First-principles data

Formula  Space group  Case  experiment  Method  Remark  Result
Al₄HfZrC₅  #160  (0001) biaxial strain, ε = +2%  -  PBEsol  -  average volume per atom 12 Å³/atom
NaCl-type cesium hydride  -  -  -  MACE-MPA-0 (machine-learned potential)  -  GH 9.04 GPa; isotropic Young's modulus in the Voigt–Reuss–Hill (VRH) scheme 22.61 GPa; elastic modulus C11 33.68 GPa; elastic modulus C12 5.81 GPa; elastic modulus C44 6.72 GPa
ordered HfPtS₀.₅Se₃.₅  #156  (0001) biaxial strain, ε = -0.75%  -  PBE+D3(BJ)  -  lattice strain perpendicular to the (0001) planes 0.630 %
ordered BaZr₀.₅Ti₀.₅O₃  #123  (001) biaxial strain, ε = +2.4%  unstrained BaZr0.5Ti0.5O3 (alloy, Pm-3m): band gap 3.3 eV (diffuse reflectance)  HSE06  -  computed bandgap 3.6 eV
cubic sodium thioantimonate  -  -  -  MACE-MPA-0+D3(BJ) (machine-learned potential)  -  polycrystalline longitudinal elastic wave velocity vl 3.715 km/s; aggregate shear-wave velocity VS 1.731 km/s; elastic Debye temperature θD 206.4 K
312 MAX phase Ti₃C₂Ge  -  (0001) biaxial strain, ε = +1.6%  -  PBEsol  -  average volume per atom 12 Å³/atom
SnSiC2  P3m1  -  -  PBE  -  hole conductivity effective mass (directional harmonic mean) 0.459 m0
PbSi₃CGe₃  #25  -  -  GFN1-xTB (tight binding)  -  bulk modulus K 82 GPa
W2MoSi6  C222  +1% biaxial strain in the (001) plane  -  PBE  -  cell length a 4.659 angstrom; lattice parameter b 8.078 angstrom; lattice parameter c 6.589 angstrom; crystallographic density Dx 8.465 g cm⁻³; mean NN distance 2.567 angstrom; shortest bond length from W to its first coordination sphere 2.583 angstrom
BiCuSeO  P4/nmm  at 2.5 GPa  -  PET-OMat-S (machine-learned potential)  -  average volume per atom 17 Å³/atom
silver chromium disulfide  #160  (0001) biaxial strain, ε = +1%  -  PET-OMat-S (machine-learned potential)  -  E_strain 1.247 meV atom⁻¹; mean biaxial stress (tension positive) 1.066 GPa
GeV₃C₃Sn  #25  -  -  PBE  -  computed bandgap 0.0 eV
MgGeNAs  #156  -  -  PBEsol  -  average volume per atom 18 Å³/atom
Li2AuSn  F-43m  at 6 GPa  Li2AuSn (F-43m) at ambient pressure: volume 16.68 Å³/atom (diffraction)  PBEsol+D3(BJ)  -  average volume per atom 15 Å³/atom
ScGaAl2O6  R3  R3 order with 38% unlike pairs  -  PBEsol  -  formation energy from the elements -2.9 eV atom⁻¹
AlB₂P₃  #38  -  -  MACE-MPA-0 (machine-learned potential)  doubtful: it includes the strain energy of another functional's geometry  formation energy from the elements 0.1 eV atom⁻¹
Sn6O  P-31m  -  -  GFN1-xTB (tight binding)  doubtful: it relaxed to a cell whose proportions differ from the given one's by over 8%  lowest zone-center optical phonon frequency (negative if imaginary) -83.02 cm⁻¹
Ti₂CoCu  #123  +2% [100] uniaxial strain  -  PBE  -  computed bandgap 0.0 eV
FeCo₂Ni  #123  -  -  PBEsol  -  density of states within about 0.2 eV of the Fermi energy 0.923 states/eV per atom; Fermi-surface average of vF 3.147 10⁵ m/s; spin polarisation near the Fermi level -66.21 %; maximum spin magnetic moment on a single atom 2.693 μB
TiPt4Te6Se4  P3m1  +2.4% biaxial strain in the (0001) plane  -  rev-vdW-DF2  -  lattice strain perpendicular to the (0001) planes -3.024 %
ordered Si₀.₅Ge₀.₂₅Sn₀.₂₅  #160  +0.8% [11̄00] uniaxial strain  -  PET-MAD-S 1.6 (machine-learned potential)  -  lowest zone-center optical phonon frequency (negative if imaginary) 63.28 cm⁻¹
Ba₂BiVO₆  #6  -  -  r2SCAN  doubtful: it includes the strain energy of another functional's geometry  formation energy from the elements -2.3 eV atom⁻¹
Pt₃Zn₃AlSn  #38  -  -  LAK  -  density of states within about 0.2 eV of the Fermi energy 0.270 states/eV per atom
ordered Hf₀.₂₅Ti₀.₇₅O₂  #21  (100) biaxial strain, ε = +1.5%  -  CHGNet 0.3.0 (machine-learned potential)  -  average volume per atom 12 Å³/atom